Simulation summary

BeCd₄MgSe₂Te₄ in C2, +2% strain along [010], no Poisson relaxation / PBEsol (remark: without LO-TO splitting) / highest zone-center phonon frequency: 411 cm⁻¹
magnesium tin zinc oxide Mg₃Sn₂ZnO₆ in Pm / LDA (remark: doubtful) / mean electron effective mass: 0.66 electron masses
AlAsGaSb in R3m / HSE12s / computed band gap: 0.23 eV
Ca4AsSeSCl in I-4m2, -1% uniaxial strain along [100] / PET-MAD-S 1.6 (machine-learned potential) / energy relative to the unstrained cell: 0.830 meV/atom / uniaxial stress, positive in tension: -1.097 GPa
Au₃SeTaTe₃ in R3m / MACE-MPA-0 (machine-learned potential) / bulk modulus: 25 GPa
Au₂GeSSe₂ in Cmc2₁ / HSE06 (remark: doubtful: it relaxed to a cell whose proportions differ from the given one's by over 8%) / computed band gap: 2.05 eV
Al₄N₃P in P4̄3m / vdW-DF-cx / volume: 12.9 Å³ per atom
lanthanum nickel zinc carbide La₂NiZnC in P4/mmm / r²SCAN / density of states within about 0.4 eV of the Fermi level: 0.772 states/eV per atom
hafnium gallium carbide Hf₂GaC in R3m / LDA / formation energy: -0.79 eV per atom
Ca₅Se₄Te in I4/m / r²SCAN / volume: 27.4 Å³ per atom
BrCsO₆Pd in P312 / r2SCAN+D3(BJ)-ATM (remark: without LO-TO splitting) / highest zone-center phonon frequency: 667 cm⁻¹
AsCu₃Te₄ in P4̄3m, at a pressure of 0.5 GPa / r²SCAN / volume: 26.3 Å³ per atom
GeSi₂ in P3̄m1, at a pressure of 0.5 GPa / Tersoff (force field) / volume: 20.7 Å³ per atom
SSe₂TeZn₄ in I4̄2m, -3% axial strain in the [001] direction / r²SCAN / lattice constant a: 5.776 Å / lattice constant c: 11.05 Å / density: 5.217 g/cm³ / mean distance to the nearest neighbour: 2.406 Å / shortest distance from Te to its first shell of neighbours: 2.608 Å / longest distance from Te to its first shell of neighbours: 2.608 Å
BrCuI₅Na₂Y in P1 / LDA (remark: doubtful: it includes the strain energy of another functional's geometry) / formation energy: -1.40 eV per atom
AuPSe₄ in P1̄ / HSE06+D3(BJ) / computed band gap: 1.51 eV
C₃NTi₃V in R3m / PBEsol / density of states within about 0.2 eV of the Fermi level: 0.332 states/eV per atom / shear modulus (Hill average): 209.6 GPa / Young's modulus (Hill average): 506.9 GPa / elastic constant C11: 560.9 GPa / elastic constant C12: 140.3 GPa / elastic constant C13: 168.5 GPa
AsCuPtS₂ in Cmc2₁ / r²SCAN / formation energy: -0.50 eV per atom
copper tantalum germanide CuTaGe in I4/mmm / PET-OMat-S (machine-learned potential) / volume: 14.9 Å³ per atom
AgCdCuGeS₂Se₂ in C2 / SOGGA / volume: 22.1 Å³ per atom
La4PAsSb2 in P2/m, -1% uniaxial strain along [001] / HSE06 / volume: 31.4 Å³ per atom
platinum telluride PtTe₂ in Fd3̄m / MS-B86bl / computed smallest direct gap: 0.723 eV [observed: PtTe2 (1T monolayer, P-3m1): band gap = 0.51 eV (monolayer, film, scanning tunneling spectroscopy)]
yttrium ruthenium phosphide Y₂RuP in Amm2 / PET-OMAD-S (machine-learned potential) (remark: without LO-TO splitting) / highest zone-center phonon frequency: 307 cm⁻¹
Cd₃Mg₂S₃Se₂ in R3m, under biaxial strain of +3% in the (0001) plane / r²SCAN / energy relative to the unstrained cell: 13.27 meV/atom / mean in-plane stress, positive in tension: 2.699 GPa